BaCu2S2 (Pnma): calculated and measured properties

Volume. Calculations give 18.38 Å³/atom with HSE06+D3, 19.55 Å³/atom with DFT-PBE, 19.26 Å³/atom with DFT-r2SCAN, 18.64 Å³/atom with SevenNet-l3i5+D3(BJ) (machine-learned potential), 19.55 Å³/atom with DFT-HSE06, 18.94 Å³/atom with r2SCAN+rVV10, 18.75 Å³/atom with HSEsol and 18.42 Å³/atom with DFT-PBEsol. Experiment gives 19.67 Å³/atom (diffraction) and 19.51 Å³/atom (diffraction).

Band gap. Calculations give 2.24 eV with an optimally tuned hybrid with spin-orbit coupling, 0.96 eV with DFT-PBEsol, 1.28 eV with r2SCAN+rVV10, 1.88 eV with TASK, 2.07 eV with HSE06, with r2SCAN's spin-orbit correction, 2.07 eV with DFT-HSE06, 0.90 eV with DFT-PBE, 1.98 eV with HSE06+D3, 1.96 eV with HSEsol, 0.89 eV with vdW-DF3-opt1, 1.33 eV with DFT-r2SCAN, 2.13 eV with DD-r2SCANH with spin-orbit coupling, 1.11 eV with DFT (LDA) and 1.33 eV with r2SCAN+D4. In the lab it is 2.3 eV (α).